First-principles data

| compound | space group | system | method | remark | result | experiment |
|---|---|---|---|---|---|---|
| rhombohedral perovskite KNbO3 | - | - | HSEsol | - | theoretical least direct gap 4.58 eV; density 4.75 g/cm³; energy above competing phases -88 meV/atom | KNbO3 (orthorhombic, Amm2): density = 4.617 g/cm³ |
| orthorhombic sodium hafnium nitride (NaHf4N5) | Immm, No. 71 | - | HSE06 | - | theoretical band gap 0.00 eV | - |
| RaSnO3 | P63/mmc | - | HSE06 | - | theoretical least direct gap 3.10 eV | - |
| MgPt4P | P4/mmm | - | r2SCAN | - | theoretical band gap 0.00 eV | - |
| pyrite-type RuS2 | Pa-3 | - | rev-vdW-DF2 | - | formation energy -0.66 eV/atom | formation enthalpy = -206 kJ/mol |
| orthorhombic chromium tantalum sulfide (CrTa5S4) | Aem2, No. 39 | (010)-oriented surface | r2SCAN | - | surface energy 0.11 J/m2 | - |
| orthorhombic Ta-W-Pd-Au compound Ta2W4PdAu | Pmma, No. 51 | - | r2SCAN | - | net magnetic moment 0.00 μB/atom | - |
| Ge4V4Re2O25 | P-1 | - | r2SCAN+rVV10 | - | shear modulus 13 GPa; Young's modulus 33 GPa | - |
| LaScO3 | R3c | (11-20) surface | r2SCAN | - | surface energy 1.21 J/m2 | - |
| tetragonal CsBaSrLaMg8Al8N16 | I-4, No. 82 | - | HSE06 | - | theoretical band gap 3.41 eV | - |
| trigonal niobium gallium silicide (Nb3GaSi5) | P3121, No. 152 | (03-31)-oriented surface | r2SCAN | - | work function 4.30 eV | - |
| Cs2Hf2O5 | C2/m | (001) surface | r2SCAN+rVV10 | - | surface energy 0.44 J/m2 | - |
| orthorhombic strontium copper tin oxide (Sr7Cu16SnO24) | Pmm2, No. 25 | - | r2SCAN+U | - | volume 13.4 Å³/atom | - |
| AgS2 | Pa-3 | (100) surface, slab: large | RPBE | relaxed again to a volume 10% larger than its try's | adsorption energy of O by RPBE 1.38 eV; adsorption energy of OH by RPBE 0.88 eV; adsorption energy of O less that of OH by RPBE 0.50 eV | - |
| rhombohedral osmium iridium aluminum silicide (Os3IrAlSi3) | R-3m, No. 166 | - | r2SCAN | - | density 14.15 g/cm³; energy above competing phases 80 meV/atom; cohesive energy 6.60 eV/atom; states at Fermi level 0.12 per eV per atom | - |
| orthorhombic scandium gallium telluride (Sc2GaTe) | Cmcm, No. 63 | - | r2SCAN | - | bulk modulus 67 GPa | - |